Calculated properties

[DFT-r2SCAN] cubic PuAl3 (remark: not the ground state): cell volume per atom = 19.3 Å³/atom
[WC] Ga4P3F3 in Cm (remark: doubtful: the cells may differ in a second way, such as a distortion that only some of them made, so their differences needn't come from the stated change): orientationally averaged effective hole mass (harmonic average) = 0.299 m_e
[rVV10] C14H6Br2O2 in P-1, triclinic, at p = 2 GPa: unit-cell parameter a = 6.834 Å, b lattice parameter = 7.826 Å, cell parameter along the c axis = 10.97 Å, ρ_calc = 2.422 g/cm^3, avg. NN distance rNN = 1.258 Å, minimum distance from C to its nearest neighbors = 1.086 Å
[DFT-HSE06] BeMg4Te5 in I-4: computed energy band gap = 3.33 eV
[DFT-PBEsol] Na2Mn3Cl8 in R-3m, rhombohedral, ↑↑↓ spin order: magnetic moment per atom = 0.38 μB/atom
[HSE12s] ordered Zr2Al0.5In0.5 in Pmma, orthorhombic: computed energy band gap = 0.00 eV
[GLLB-SC] AgAuZnSiS4 in I-4, tetragonal, under biaxial strain of -1% in the (001) plane: orientationally averaged effective hole mass (harmonic average) = 1.006 m_e
[DFT-PBEsol] GaAl3As4 in P-43m: lowest optical-branch frequency at the BZ center (negative for an imaginary mode) = 80.91 cm⁻¹, optical anisotropy Δn (ne − no) = 0.000
[r2SCAN+D3(BJ)] ZrTeFI in P1, triclinic: cell volume per atom = 25.3 Å³/atom
[rVV10] C14H8Te2 in P21/c, monoclinic: me* = 1.75 m_e
[SevenNet-0 (machine-learned potential)] Zr6GaP2 in P-62m: Hill shear modulus = 38.37 GPa, Young's modulus (Voigt–Reuss–Hill average) = 105.0 GPa, C11 = 183.8 GPa, C12 = 119.7 GPa, C13 = 104.9 GPa, C33 = 170.4 GPa
[HLE17] monoclinic ZrO2 in P21/c, +6.75% shear strain between [100] and [010] (remark: doubtful): orientationally averaged effective hole mass (harmonic average) = 2.503 m_e
[MS-B86bl] Ba4Ga3Ge in Pmm2, orthorhombic: electronic DOS in a window of about ±0.2 eV centered on the Fermi energy = 0.995 states/eV per atom
[optB86b-vdW] C7H6ClNO4S in P-1, triclinic: computed energy band gap = 2.53 eV
[MACE-MPA-0 (machine-learned potential)] HfSiGe2O8 in C2/m, monoclinic, C2/m-ordered, unlike-pair fraction 33%: formation energy from the elements = -2.43 eV atom⁻¹
[DFT (LDA)] cubic perovskite LaAlO3: cell volume per atom = 10.5 Å³/atom [measured: volume 11.11 Å³/atom (diffraction)]
[DFT (LDA)] Ba2Zn2PSbO in Cm, monoclinic: orientationally averaged effective hole mass (harmonic average) = 0.232 m_e
[DFT-PBEsol] Al6PAs2Sb3 in Cm, monoclinic (remark: doubtful: it relaxed to a cell whose proportions differ from the given one's by over 8%): formation energy from the elements = -0.25 eV atom⁻¹
[PET-OMat-S (machine-learned potential)] CsRbZnH4 in Cmcm, orthorhombic: incompressibility = 12 GPa
[DFT-r2SCAN] TlGaAl3O8 in Cm, monoclinic: mean distance between the thallium site and the 4 closest atoms = 2.095 Å
[DFT-r2SCAN] ErPO4 in I41/amd: highest spin magnetic moment among all atomic sites = 2.902 μB
[DFT-r2SCAN] Sc4AsSe3 in Cmmm, orthorhombic, uniaxially strained by -1.5% along [010]: cell volume per atom = 20.3 Å³/atom
[DFT-HSE06] Ba2SrPbTe4 in P2/m, monoclinic, constrained to the Ba2SrCaTe4 lattice: computed smallest valence-to-conduction band gap at the same k-point = 2.604 eV
[DFT-r2SCAN] CsLiIrCl6 in P312: computed energy band gap = 0.00 eV
[DFT-r2SCAN] La6GeTe3S2 in C2/m, +1.2% uniaxial strain along [010]: cell volume per atom = 30.9 Å³/atom
[DFT-PBEsol] ScTi5N6 in C2/m, monoclinic, at p = 4 GPa: cell volume per atom = 9.4 Å³/atom
[TPSS] PtAg3 in Pm-3m, cubic: cell volume per atom = 16.5 Å³/atom
[HISS] CsVCl6 in F-43m, cubic: transverse acoustic velocity vT in polycrystalline form = 0.774 km/s, Debye characteristic temperature from elastic data = 79.72 K
[MS2] LaAlSe2 in Cm, at 3 GPa: photon energy at which the absorption coefficient reaches 10 μm⁻¹ = 1.395 eV, reflectivity R(λ = 589 nm) = 44.05 %, RI at 589 nm = 4.116, extinction coefficient κ (λ = 589 nm) = 1.803, RI at 193 nm = 1.953, extinction coefficient κ (λ = 193 nm) = 2.252
[r2SCAN+rVV10] La3Pd2Ge2 in Immm, orthorhombic: cell volume per atom = 25.1 Å³/atom
[GFN1-xTB (tight binding)] WMo3S6Se2 in Imm2, orthorhombic, at p = 0.5 GPa (remark: doubtful: it relaxed to a cell whose proportions differ from the given one's by over 8%): orientationally averaged effective hole mass (harmonic average) = 1.164 m_e
[DFT-PBEsol] ScIn2Al2N5 in R3m, rhombohedral, R3m-ordered, unlike-pair fraction 30%: formation energy from the elements = -0.85 eV atom⁻¹